First-principles data

| compound | space group | system | functional | remark | result | measured |
|---|---|---|---|---|---|---|
| Al₃PtTa₂ | No. 166 | neutral Pt vacancy, relative to the pure elements, supercell of 24 atoms | GAM | doubtful: it includes the strain energy of another functional's geometry | formation energy 3.90 eV | - |
| Ti4IrCu | - | (110) film, about 8 Å thick, with Ag for the outermost Cu | r2SCAN | doubtful | work function 4.17 eV | - |
| AlGa₂As₃ | No. 20 | In dopant on a Ga site (site 1 of 2), 1 out of 8 | LDA | doubtful: it includes the strain energy of another functional's geometry | substitution energy 0.32 eV | - |
| ordered K₀.₅Rb₀.₅UO₃ | No. 225 | - | LDA | - | largest spin moment on one atom 0.947 μB | - |
| K2NiF4-type distrontium ruthenate | - | - | BLYP | - | theoretical band gap 0.00 eV | - |
| Nb₃S₄ | No. 176 | Ti dopant on a Nb site, 1 out of 12 | r2SCAN+SOC | - | density of states within about 0.4 eV of the Fermi level 0.377 states/eV per atom | - |
| Zr3MnAl3Si2 | P-62m | (10-10) surface, 17.0 Å film | HSE06 | - | theoretical band gap 0.00 eV | - |
| Ba2CrNbO6 | Fm-3m | - | PBEsol | not the ground state | volume 12.7 Å³ per atom | - |
| CrCs₄Se₂S₂ | No. 5 | - | HSE06 | - | mean distance from Se to its nearest neighbour 2.356 Å; mean distance from S to its nearest neighbour 2.186 Å | - |
| VCa₂O₃ | No. 71 | neutral Ca vacancy, 36-atom simulation cell | r2SCAN0 | - | theoretical widest gap near the Fermi level 3.762 eV; theoretical gap between filled and empty levels 3.762 eV; net spin moment of the cell 2 μB; largest spin moment on one atom 2.464 μB | - |
| (1 1 0) ordered Mg₁.₅Zn₀.₅Au surface | No. 123 | thickness t = 11.7 Å | HSE06 | - | theoretical band gap 0.00 eV | - |
| cubic perovskite SrFeO3 | Pm-3m | Cu substituting for Fe, 1 in 8 | PBEsol | - | density of states within about 0.4 eV of the Fermi level 0.247 states/eV per atom; net spin moment of the cell 23.18 μB; largest spin moment on one atom 2.554 μB | - |
| Cs4HBr3 | Cmmm | - | SevenNet-0 (machine-learned potential) | doubtful: it relaxed to a cell whose proportions differ from the given one's by over 8% | shear modulus (Hill average) 5.71 GPa; Young's modulus (Hill average) 14.81 GPa; Poisson's ratio (Hill average) 0.296 | - |
| InAlPSb | R3m | (11-20) surface, 10.5 Å film | r2SCAN+rVV10 | - | surface energy 0.44 J/m² | - |
| ScBi2SbSe6 | - | P substituting for Se (site 2 of 6) in a sheet, 1 in 24 | HISS | - | theoretical widest gap near the Fermi level 1.156 eV; largest spin moment on one atom 0.223 μB | - |
| Sn₂Cu₃Co₃ | No. 47 | - | HISS | - | density of states within about 0.4 eV of the Fermi level 0.250 states/eV per atom; spin polarisation near the Fermi level -19.22 %; largest spin moment on one atom 1.807 μB | - |
| Mo2S3Te | P2/m | - | HSE06+D3 | - | volume 19.4 Å³ per atom | - |
| Mo₇Ta | No. 123 | neutral Mo on the Ta site, 32-atom cell, Ta-rich growth conditions | PBEsol | - | formation energy 0.61 eV | - |
| vanadyl molybdate | No. 85 | - | LDA | - | density of states within about 0.4 eV of the Fermi level 0.316 states/eV per atom; largest spin moment on one atom 0.001 μB | ordered moment 0.41 μB (for V, 2 K, neutron powder diffraction) |
| Mo₄W₂Nb₃ | No. 164 | vanadium dopant on a Mo site (next to 4 Nb and 4 W), 1 out of 16 | r2SCAN | - | lattice constant a 4.510 Å; lattice constant c 8.321 Å; mean distance from the doped site to its 8 nearest neighbours 2.743 Å; change in volume per atom -0.397 % | - |
| Ti₅Se₄ | No. 87 | Ni dopant on a Ti site (12-fold site), 1 out of 15 | r2SCAN | - | substitution energy 0.90 eV | - |
| In₂TlRbI₄ | No. 10 | neutral I vacancy (next to 3 In, 1 Rb and 2 Tl), 32-atom simulation cell | HISS | - | theoretical widest gap near the Fermi level 1.704 eV; theoretical gap between filled and empty levels 0.732 eV; net spin moment of the cell 1 μB; largest spin moment on one atom 0.145 μB | - |
| geikielite (magnesium titanate) | No. 148 | Rh dopant on a Ti site, 1 out of 8 | r2SCAN+rVV10 | doubtful: it includes the strain energy of another functional's geometry | substitution energy 8.34 eV | - |
| ordered LaPdSi₁.₅Ge₀.₅ | No. 38 | - | PBEsol | - | volume 19.4 Å³ per atom | - |
| (0 0 1) AuSrP surface | No. 198 | thickness t = 13.1 Å | HSE06 | - | mean distance to the nearest neighbour 2.601 Å; distance between the film's outermost nuclei 12.59 Å; shortest distance between two atoms 2.330 Å | - |
| barium bismuth oxyborate | No. 12 | neutral Bi vacancy, 42-atom simulation cell | TASK | - | theoretical widest gap near the Fermi level 2.644 eV; theoretical gap between filled and empty levels 0.882 eV | - |
| WTa₃Se₈ | No. 8 | - | optB88-vdW | - | density of states within about 0.4 eV of the Fermi level 0.483 states/eV per atom | - |
| (0001) W₃Te₄ surface | No. 148 | thickness t = 7.8 Å | SOGGA | doubtful | work function 4.46 eV | - |
| SnGeSi6 | Pmm2 | neutral Si vacancy (site 3 of 6), 32-atom cell | r2SCAN | - | net spin moment of the cell 0.036 μB; largest spin moment on one atom 0.006 μB | - |
| Y₆GeTe₃Se₂ | No. 12 | - | WC | doubtful: it includes the strain energy of another functional's geometry | formation energy -1.59 eV per atom | - |
| Hf2V3Pt | R-3m | - | r2SCAN+rVV10 | - | density of states within about 0.4 eV of the Fermi level 0.784 states/eV per atom | - |
| In5AlAs3Sb3 | Pm | Zn substituting for In (site 4 of 5), 1 in 10 | r2SCAN+rVV10 | - | substitution energy 0.53 eV | - |